Calculated properties

monoclinic SSb4Se2Te3 [Cm], freestanding sheet, 2-layer-thick film by r2SCAN+rVV10 -> computed band gap 0.35 eV
wurtzite MgSe [P63mc] by HSE06@PBE -> computed band gap 3.55 eV [experimental value: MgSe (zinc blende, F-43m): band gap = 4.05 eV (300 K)]
(010)-oriented orthorhombic CoNi2Si2Ti surface [Pmc2_1], thickness t = 20.5 Å by DFT (LDA) -> computed band gap 0.00 eV
CdZn3O4 [Amm2] by GW (G₀W₀@PBE) -> computed band gap 1.07 eV [experimental value: CdZn3O4 (alloy, P63mc): band gap = 2.46 eV (film, near-band-edge luminescence)]
trigonal AgAuSn2 [P-3m1] by DFT (LDA) -> computed band gap 0.00 eV
hexagonal In2SSe [P6_3mc], freestanding sheet, 3-layer-thick film by DFT (LDA) -> computed band gap 0.78 eV
monoclinic BRbSe3 [P2_1/c] by HSE06@PBE -> computed band gap 2.44 eV
tetragonal Ba2NbO6Zr [P4/mmm] by DFT-PBE -> computed band gap 0.00 eV
CdHgSTe [R3m], (11-20) surface, 8.7 Å film by DFT (LDA) -> computed band gap 0.87 eV
tetragonal CoHf2Mn [P4/mmm] by DFT-PBE -> computed band gap 0.00 eV
Ge2S3SeSn2, freestanding sheet by r2SCAN+rVV10 -> computed band gap 0.92 eV
(110)-oriented B2 ClK surface [Pm-3m], thickness t = 16.3 Å by DFT-PBE -> computed band gap 4.25 eV [experimental value: bulk ClK (Fm-3m): band gap = 8.7 eV (single crystal, direct)]
(110)-oriented cubic B6Sr surface [Pm-3m], thickness t = 14.8 Å by HSE03 -> computed band gap 0.00 eV [experimental value: bulk B6Sr (cubic hexaboride (CaB6 type), Pm-3m): band gap = 1.0 eV (20 K, ARPES)]
monoclinic Ca2O6TiZr [C2/m] by hybrid DFT (HSE06) -> computed band gap 4.26 eV
tetragonal AsCd2PPt10 [I4/mmm] by DFT-PBEsol -> computed band gap 0.00 eV
(010)-oriented monoclinic C3Ge5 surface [Cm], thickness t = 8.4 Å by rev-vdW-DF2 -> computed band gap 0.00 eV
alpha-OPb [P4/nmm] by DFT-PBEsol -> computed band gap 1.24 eV [experimental value: band gap = 1.9 eV (litharge (α, tetragonal))]
monoclinic MoSSe [Pm], freestanding sheet, 1-layer by DFT (LDA) -> computed band gap 1.68 eV [experimental value: MoSSe (Janus 1H monolayer, P3m1): optical gap = 1.75 eV (monolayer, 77 K, photoluminescence)]
(100)-oriented monoclinic MgO3Si surface [C2/m], thickness t = 20.7 Å by DFT (LDA) -> computed band gap 3.03 eV [experimental value: bulk MgO3Si (enstatite, Pbca): band gap = 8.8 eV (300 K, normal-incidence specular reflectance)]
monoclinic AlTaTe4 [P2/m] by DFT (LDA) -> computed band gap 0.00 eV
Bi2SSeTe [R3m], sheet, 1 layer by PBE+D3 -> computed band gap 1.00 eV
manganosite (MnO), (001) surface, thickness t = 8.7 Å by vdW-DF-C09 (remark: not the ground state) -> computed band gap 0.00 eV [experimental value: bulk MnO (Fm-3m): band gap = 3.6 eV]
(010)-oriented monoclinic HfO4Zr surface [P2_1/m], thickness t = 3.6 Å by PBE0@PBE -> computed band gap 6.18 eV
(100)-oriented orthorhombic Cd2SSe surface [Pmn2_1], thickness t = 8.4 Å by LAK -> computed band gap 2.12 eV
(11-20)-oriented trigonal AlGaPSb surface [P3m1], thickness t = 6.1 Å by hybrid DFT (HSE06) -> computed band gap 1.03 eV
MoWS2Se2, sheet by DFT-PBEsol -> computed band gap 1.68 eV
(10-10)-oriented 4H-CSi surface, 5.3 Å layer with hydrogen surface passivation by DFT (LDA) -> computed band gap 3.11 eV [experimental value: bulk CSi (4H, P63mc): band gap = 3.1 eV (298 K)]
(100)-oriented monoclinic SeTe8 surface [C2], thickness t = 3.7 Å by HSE06@PBE -> computed band gap 1.63 eV
monoclinic HfO6Sr2Zr [P2_1/c] by DFT-PBE -> computed band gap 3.85 eV
AuAg3 [Pmmn] by DFT-PBEsol -> computed band gap 0.00 eV
tetragonal O4ScTa [I-4m2] by DFT-PBEsol -> computed band gap 2.67 eV
monoclinic Mo2S5Se3W2 [Cm], freestanding sheet, 2-layer-thick film by PBE+D3(BJ) -> computed band gap 1.15 eV